## MnB$_2$GeO$_6$ (R$\bar{3}$, no. 148), neutral manganese vacancy (VMn), 40-atom supercell
PBEsol results
theoretical widest gap near the Fermi level: 1.377 eV
theoretical gap between filled and empty levels: 0.000 eV

## Ga$_{15}$Al$_9$Se$_{12}$PS$_{11}$ (P31m, no. 157)
LDA results
theoretical widest gap near the Fermi level: 0.362 eV
theoretical gap between filled and empty levels: 0.000 eV

## Cd$_2$Zn$_4$S$_3$Se$_3$ (Pmm2, no. 25)
PBEsol+D3 results
theoretical widest gap near the Fermi level: 1.194 eV
theoretical gap between filled and empty levels: 1.194 eV

## wolframite-type ScTaO$_4$ (P2/c, no. 13), arsenic dopant on a scandium site (AsSc), substituted fraction x = 1/4
evGW0@r2SCAN results
theoretical widest gap near the Fermi level: 4.519 eV
theoretical gap between filled and empty levels: 4.519 eV

## BaSr$_2$MgSi$_2$O$_8$ (P$\bar{3}$m1, no. 164), chlorine dopant on an oxygen site (ClO) (6-fold site), substituted fraction x = 1/24
HSE06 results
theoretical widest gap near the Fermi level: 3.278 eV
theoretical gap between filled and empty levels: 2.401 eV
net spin moment of the cell: 1 μB
largest spin moment on one atom: 0.082 μB

## BaLaAlS$_4$ (P2$_1$/m, no. 11)
HISS results
theoretical widest gap near the Fermi level: 3.046 eV
theoretical gap between filled and empty levels: 3.046 eV

## TaCl$_4$ (C2/m, no. 12)
LDA results
remark: doubtful
theoretical widest gap near the Fermi level: 1.100 eV

## ordered Hg$_{0.75}$Zn$_{0.25}$Se (I$\bar{4}$2m, no. 121)
HSE06 results
theoretical widest gap near the Fermi level: 0.363 eV
theoretical gap between filled and empty levels: 0.363 eV

## Pb3SnSSe3 (P1), neutral Pb vacancy (site 3 of 3), 32-atom cell
DD-r2SCANH results
theoretical widest gap near the Fermi level: 0.580 eV
theoretical gap between filled and empty levels: 0.580 eV

## Al$_3$P$_2$Sb (P$\bar{4}$m2, no. 115), arsenic dopant on a phosphorus site (AsP) (site 1 of 2), substituted fraction x = 1/16
r2SCAN+D3(BJ)+SOC results
theoretical widest gap near the Fermi level: 0.754 eV
theoretical gap between filled and empty levels: 0.754 eV

## BiTe$_2$Br$_4$ (P$\bar{1}$, no. 2)
HSEsol results
theoretical widest gap near the Fermi level: 1.438 eV
theoretical gap between filled and empty levels: 1.438 eV

## BeHg6Te7 (R3), neutral Te vacancy (site 1 of 3), 28-atom cell
HSE06 results
theoretical widest gap near the Fermi level: 1.178 eV
theoretical gap between filled and empty levels: 1.178 eV

## ScGaAl$_2$O$_6$ (P$\bar{3}$m1, no. 164), chlorine dopant on an oxygen site (ClO) (next to 1 Al and 3 Ga), x_Cl = 16.7%
PBE0 results
remark: doubtful
theoretical widest gap near the Fermi level: 1.010 eV
net spin moment of the cell: 0.440 μB
largest spin moment on one atom: 0.202 μB

## Si$_6$C$_5$Ge (C222, no. 21), neutral germanium on the silicon site (GeSi) (3-fold site), 72-atom supercell
r2SCAN+SOC results
theoretical widest gap near the Fermi level: 0.441 eV
theoretical gap between filled and empty levels: 0.441 eV

## HfPt$_2$S$_2$Se$_4$ (P3m1, no. 156)
optB88-vdW results
theoretical widest gap near the Fermi level: 0.351 eV
theoretical gap between filled and empty levels: 0.351 eV

## Ca$_2$WO$_5$ (C2, no. 5), cadmium dopant on a calcium site (CdCa), substituted fraction x = 1/8
r2SCAN+D3(BJ)-ATM results
theoretical widest gap near the Fermi level: 3.862 eV
theoretical gap between filled and empty levels: 3.862 eV

## In$_2$Si$_2$O$_7$ (C2/m, no. 12), tungsten dopant on an indium site (WIn), substituted fraction x = 1/6
SCAN+rVV10 results
theoretical widest gap near the Fermi level: 3.175 eV
theoretical gap between filled and empty levels: 0.198 eV

## antarcticite (CaH$_{12}$O$_6$Cl$_2$), sulfur dopant on an oxygen site (SO) (3-fold site), substituted fraction x = 1/12
PBEsol results
theoretical widest gap near the Fermi level: 4.377 eV
theoretical gap between filled and empty levels: 4.377 eV

## Zn8Se3Te5 (P3m1), Cl substituting for Te (site 5 of 5), 1 in 15
HSE06 results
remark: doubtful
theoretical widest gap near the Fermi level: 1.207 eV

## PbSnO$_3$ (R$\bar{3}$c, no. 167)
DD-RSH-CAM results
theoretical widest gap near the Fermi level: 3.632 eV
theoretical gap between filled and empty levels: 3.632 eV
measured: PbSnO3 (Fd-3m): band gap 2.8 eV (powder, UV-vis diffuse reflectance)

## MgCdTe2 (Pmc21), Se substituting for Te (site 1 of 2), 12.5% Se
HSE06 results
theoretical widest gap near the Fermi level: 2.158 eV
theoretical gap between filled and empty levels: 2.158 eV

## HfPt$_2$S$_6$ (R$\bar{3}$, no. 148)
HLE17 results
theoretical widest gap near the Fermi level: 1.539 eV
theoretical gap between filled and empty levels: 1.539 eV

## YGaAl$_6$N$_8$ (P$\bar{4}$2m, no. 111)
r2SCAN results
theoretical widest gap near the Fermi level: 3.241 eV
theoretical gap between filled and empty levels: 3.241 eV

## TlGaF6 (R-3), Si substituting for Ga, 1 in 4
DD-PBE0 results
remark: doubtful
theoretical widest gap near the Fermi level: 5.497 eV
net spin moment of the cell: 0.000 μB
largest spin moment on one atom: 0.000 μB

## pseudolyonsite (Cu$_3$V$_2$O$_8$), tantalum dopant on a vanadium site (Ta$_\text{V}$), substituted fraction x = 1/4
r2SCAN+rVV10 results
remark: not the ground state
theoretical widest gap near the Fermi level: 0.799 eV
theoretical gap between filled and empty levels: 0.799 eV
measured: undoped Cu3V2O8 (phase not stated): band gap 2.28 eV (hydrothermal synthesis with PVP)

## Be$_3$ZnTe$_4$ (P$\bar{4}$3m, no. 215), arsenic dopant on a tellurium site (AsTe), substituted fraction x = 1/32
HSE06 results
theoretical widest gap near the Fermi level: 2.509 eV
theoretical gap between filled and empty levels: 0.000 eV

## Cd$_6$SeTe$_5$ (P3m1, no. 156), neutral cadmium vacancy (VCd) (site 2 of 6), 36-atom supercell
DSH results
theoretical widest gap near the Fermi level: 0.684 eV
theoretical gap between filled and empty levels: 0.000 eV

## B1 PbTe, manganese dopant on a lead site (MnPb), substituted fraction x = 1/16
optB88-vdW+U results
theoretical widest gap near the Fermi level: 0.783 eV
theoretical gap between filled and empty levels: 0.783 eV
measured: undoped PbTe (cubic, Fm-3m): band gap 0.31 eV (298 K)

## YScTi2O7 (C2), N substituting for O (site 3 of 4), 14.3% N
HSE06 results
theoretical widest gap near the Fermi level: 2.078 eV
theoretical gap between filled and empty levels: 1.996 eV
net spin moment of the cell: 1 μB
largest spin moment on one atom: 0.567 μB

## BaTi2AlO6 (Cm), neutral Ti vacancy (5-fold site), 30-atom cell
HSE12 results
theoretical widest gap near the Fermi level: 1.917 eV
theoretical gap between filled and empty levels: 1.512 eV
net spin moment of the cell: 1 μB
largest spin moment on one atom: 0.424 μB

## Sc$_3$InAl$_3$N$_7$ (Cm, no. 8), magnesium dopant on a scandium site (MgSc) (site 3 of 3), substituted fraction x = 1/9
r2SCAN results
theoretical widest gap near the Fermi level: 2.107 eV
theoretical gap between filled and empty levels: 0.000 eV

## Rb2HgO2 (I4/mmm), N substituting for O, 1 in 18
HSE06 results
remark: doubtful
theoretical widest gap near the Fermi level: 2.137 eV